DFT results

Calculations on tetragonal Nb4O5 (P42/nmc, #137) with r2SCAN meta-GGA yield a computed electronic band gap of 0.00 eV.
Calculations on tetragonal Ga2AsBi (I-42d, #122) (3 GPa) with AM05 yield a computed electronic band gap of 0.00 eV.
Calculations on tetragonal KBaI2Br (P4/mmm, #123) (1.5 GPa) with HSE06 hybrid DFT yield a computed electronic band gap of 3.88 eV.
With BLYP, we obtain for orthorhombic Mn2Cd5Ga (Pbam, #55) an electronic density of states near the Fermi level (within about 0.4 eV) of 0.547 states/eV per atom, an electron spin polarization in an energy window around EF of -37.88 % and a largest atomic spin magnetic moment of 3.662 μB.
Calculations on rhombohedral tin diselenide (SnSe2) (R-3m, #166) (cell parameters taken from PtSe2) with HSE06 hybrid DFT yield a computed Eg^dir of 1.336 eV. As measured, unstrained SnSe2 (P-3m1) has a smallest direct gap of 1.62 eV (optical measurement).
Calculations on tetragonal BaLaTi2O6 (P4/mmm, #123) with v2-sregTM yield an electronic density of states near the Fermi level (within about 0.2 eV) of 0.275 states/eV per atom.
With DFT (PBEsol), we obtain for trigonal Ge3Pb8C (P3m1, #156) an electronic density of states near the Fermi level (within about 0.4 eV) of 0.321 states/eV per atom.
Calculations on orthorhombic TiSi3C4 (Amm2, #38) with sX-LDA yield an average volume per atom of 10.7 Å³/atom.
With DFT (PBEsol), we obtain for monoclinic Ta5Au (C2/m, #12) (remark: without LO-TO splitting) a top zone-centre optical mode of 181 cm^-1.
Calculations on rhombohedral CuRhF6 (R-3, #148) with HSE06 hybrid DFT yield a magnetic moment of 0.25 μB per atom.
Calculations on tetragonal Sr2RhCdN (P4/mmm, #123) (uniaxially strained by -2% along [001]) with DFT (PBEsol) yield an average volume per atom of 22.0 Å³/atom.
With r2SCAN meta-GGA, we obtain for Pb3SSe2 (P-3m1) a minimum optical phonon frequency ω_min at the Γ point (imaginary modes negative) of 32.62 cm^-1.
Calculations on ScSiNO2 (Imma) (on the lattice of LuSiNO2) with vdW-DF-cx yield a computed electronic band gap of 1.37 eV.
Calculations on monoclinic ordered Si0.5Ge0.5 (Cm, #8) with DFT (PBEsol) (remark: doubtful: the gap is so narrow that the bands may be inverted) yield a hole conductivity effective mass (directional harmonic mean) of 0.231 m₀.
With rVV10, we obtain for monoclinic C2H6Cl2SO (P21, #4) a minimum optical phonon frequency ω_min at the Γ point (imaginary modes negative) of 30.39 cm^-1.
With HSE06 hybrid DFT, we obtain for BaCaZnSe3 (Cm) (remark: doubtful: it includes the strain energy of another functional's geometry) an energy relative to the ordered Cmcm structure of 81.95 meV atom⁻¹.
Calculations on triclinic Zr3Ti3N (P1, #1) (1.5 GPa) with r2SCAN meta-GGA yield an electronic density of states near the Fermi level (within about 0.2 eV) of 0.881 states/eV per atom.
With rSCAN, we obtain for tetragonal Ba2OTe (P4/nmm, #129) a median photon energy hν for optical transitions of 5.801 eV.
Calculations on tetragonal vanadium monosulfide (VS) (I41md, #109) (cell parameters taken from NbS) with HSE06 hybrid DFT yield a computed electronic band gap of 0.00 eV.
With rVV10, we obtain for triclinic Ge4H6Cl10Si4 (P-1, #2) a computed electronic band gap of 3.50 eV.
With MS-B86bl, we obtain for orthorhombic W3Mo4 (Fmm2, #42) an electronic density of states near the Fermi level (within about 0.2 eV) of 0.554 states/eV per atom.
With PET-OMat-S (machine-learned potential), we obtain for HfTi4C5 (R-3m) an elastic constant C44 of 168.3 GPa, a Poisson's ratio νH in the Hill approximation of 0.226, a polycrystalline P-wave velocity of 8.264 km s⁻¹, a polycrystalline shear wave velocity of 4.920 km s⁻¹ and a Debye temperature (elastic) of 736.0 K.
Calculations on chalcopyrite magnesium silicon arsenide (biaxially strained by -4.5% in the (100) plane, cell otherwise fixed) with DFT (PBEsol) yield a median photon energy hν for optical transitions of 4.157 eV, an E_strain of 45.01 meV atom⁻¹ and a mean in-plane stress (negative in compression) of -7.416 GPa.
With r2SCAN meta-GGA, we obtain for cubic NbRuCoIr (F-43m, #216) an average volume per atom of 14.5 Å³/atom.